DFT results

When L12 TiPt3 is calculated with PBEsol+DMFT, the largest lasting moment of a d shell in the paramagnet is 0.122 μB, the largest instantaneous moment of a d shell is 1.552 μB and the mass enhancement of the quasiparticles is 1.077.

We ran DFT-r2SCAN on MAX-phase Mo2GaC ((0001)-plane biaxial strain: -1%) and found that its strain normal to the (0001) plane is 1.093 %.

We ran SevenNet-l3i5 (machine-learned potential) on VPd3Au2 [Cmmm] (remark: not the ground state) and found that its shear modulus (Hill average) is 41.08 GPa, its Young's modulus (Hill average) is 112.4 GPa, its Poisson's ratio (Hill average) is 0.368, its longitudinal speed of sound in a polycrystal is 3.868 km/s, its transverse speed of sound in a polycrystal is 1.766 km/s and its elastic Debye temperature is 234.9 K.

We ran DFT-PBEsol on Ba2AlTaO6 (barium aluminum tantalate) [Fm-3m] (15 GPa) and found that its volume is 11.6 Å³ per atom.

When Zr3N4 [Fd-3m] is calculated with PBE0, the highest zone-centre vibration of the computed cell is 801.2 cm⁻¹.

When CsInI2 [C2/c] is calculated with DFT-PBEsol, the volume is 48.7 Å³ per atom.

When Ag2GeSiS4 [Fmm2] is calculated with DFT (LDA), the formation energy is -0.41 eV per atom.

When Li2AgAl (F-43m) is measured, the volume is 16.00 Å³/atom (diffraction). When Li2AgAl [F-43m] is calculated with DFT-HSE06, the volume is 15.6 Å³ per atom.